Computed values

NaSb (P2₁/c, monoclinic) (uniaxial strain ε = -1.5% along [100]) was studied in DFT (PBE), where its electron effective mass m* equals 0.24 m₀.
Within PET-OMat-S (machine-learned potential), disodium sulfate (Na₂SO₄) (Cmcm, orthorhombic) (remark: without LO-TO splitting) is found to have a highest phonon wavenumber at q = 0 (without LO–TO splitting) of 1126 cm^-1. Experimentally, Na2SO4 (thenardite, Fddd) has a highest zone-centre phonon of 1154 cm⁻¹ (Raman spectroscopy).
GeSi₅N₈ (I4̄, tetragonal) (under biaxial strain of +4.5% in the (100) plane, other dimensions fixed) was studied in r2SCAN+D3(BJ)-ATM, where its computed smallest valence-to-conduction band gap at the same k-point equals 3.530 eV.
Within DFT (PBE), HfZrAs₂P₂ (Pm, monoclinic) is found to have a lattice parameter a of 6.677 angstrom, a lattice parameter b of 3.611 angstrom, a cell parameter along the c axis of 8.922 angstrom, a density of 7.434 g/cm3, a nearest-neighbor distance averaged over all atoms of 2.648 angstrom and a ∠(a, c) of the conventional cell of 90.68 deg.
filled skutterudite NaFe₄Sb₁₂ (under biaxial strain of +4.5% in the (001) plane, other dimensions fixed) was studied in DFT (PBE), where its magnetization M equals 0.18 Bohr magnetons per atom.
LaYTaNbO8 (P2) (+0.75% biaxial strain in the (001) plane) was studied in DFT (PBE), where its computed VBM–CBM gap equals 3.56 eV.
rutile tin(IV) oxide (P4₂/mnm, tetragonal) was studied in PW91, where its computed smallest valence-to-conduction band gap at the same k-point equals 1.061 eV. In experiments on it, the band gap is 3.6 eV (n-type).
Within DFT (PBE), RuCo₃Si₄ (R3, rhombohedral) ((0001) in-plane biaxial strain of +1%) is found to have a DOS near EF (about ±0.2 eV) of 0.588 states/eV per atom, a spin polarization near the Fermi level of -51.38 %, a maximum atom-resolved spin moment of 0.290 μ_B, a strain energy of 2.644 meV/atom and a mean in-plane normal stress in the tension-positive convention of 3.558 GPa.
Within MACE-MPA-0 (machine-learned potential), Fe6TeSe5 (R32) (remark: doubtful: it relaxed to a cell whose proportions differ from the given one's by over 8%; without LO-TO splitting) is found to have a highest phonon wavenumber at q = 0 (without LO–TO splitting) of 217 cm^-1.
Within MACE-MPA-0 (machine-learned potential), FeNiSi₂O₆ (R3̄, rhombohedral) is found to have a mean atomic volume of 11.1 A^3/atom.
A 2D sheet of InGaSe₂ (isotropic in-plane strain of +2.4%) was studied in DFT (PBEsol) (remark: doubtful), where its CBM depth below vacuum equals 4.72 eV.
Mg₄CdSnO₆ (P3̄m1, trigonal) was studied in PBE+U, where its computed VBM–CBM gap equals 0.74 eV.
rock-salt SrSe (Fm-3m) was studied in DFT-LDA, where its ΔEf equals -2.12 eV per atom. Experiment gives it a formation enthalpy of -1.999 eV/atom (298 K).
ZrMoN₂ (P6̄m2, hexagonal) (external pressure of 10 GPa) was studied in DFT (PBEsol), where its volume strain εV equals -3.027 %.
Ta₂NbVO₁₀ (Pm, monoclinic) (external pressure of 1.5 GPa) was studied in r2SCAN meta-GGA, where its mean atomic volume equals 13.3 A^3/atom.
SnSi₄C₅ (P3m1, trigonal) was studied in MACE-MPA-0 (machine-learned potential), where its B0 equals 192 GPa.
Co₄Ta₂O₉ (P3̄c1, trigonal) was studied in PBE+U, where its mean atomic volume equals 11.2 A^3/atom.
LiLaBi₂ (P4/nmm, tetragonal) was studied in DFT (PBEsol) (remark: doubtful), where its DOS near EF (about ±0.2 eV) equals 0.313 states/eV per atom.
SnGeSi2O8 (C2) was studied in SevenNet-0 (machine-learned potential) (remark: without LO-TO splitting), where its highest phonon wavenumber at q = 0 (without LO–TO splitting) equals 1050 cm^-1.
Within DFT-LDA, SrCaZr2O6 (Imm2) is found to have a longest center-to-vertex distance in the O coordination polyhedron of 2.332 angstrom.
Within DFT (PBEsol), PbCdTe₂ (R3̄m, rhombohedral) ((0001) in-plane biaxial strain of +0.75%) is found to have a lattice parameter a of 4.438 angstrom, a cell parameter along the c axis of 21.30 angstrom, a density of 7.882 g/cm3, a nearest-neighbor distance averaged over all atoms of 3.075 angstrom, a shortest Cd–neighbor distance in the first coordination shell of 3.030 angstrom and a longest center-to-vertex distance in the Cd coordination polyhedron of 3.030 angstrom.
Within DFT (PBEsol), a 2D sheet of SbVSe₄ (uniaxial strain εyy = -1.6%, y in-plane and ⊥ shortest lattice vector) is found to have a magnetization M of 0.02 Bohr magnetons per atom.
stannite Cu2MnSnS4 (I-42m) was studied in DFT (PBEsol), where its mean atomic volume equals 19.6 A^3/atom.
tungsten(IV) sulfide (WS₂) (P6₃/mmc, hexagonal) ((0001) in-plane biaxial strain of -2%) was studied in DFT-LDA, where its mean atomic volume equals 16.6 A^3/atom. Experimentally, unstrained WS2 (P63/mmc) has a volume of 17.68 Å³/atom (diffraction).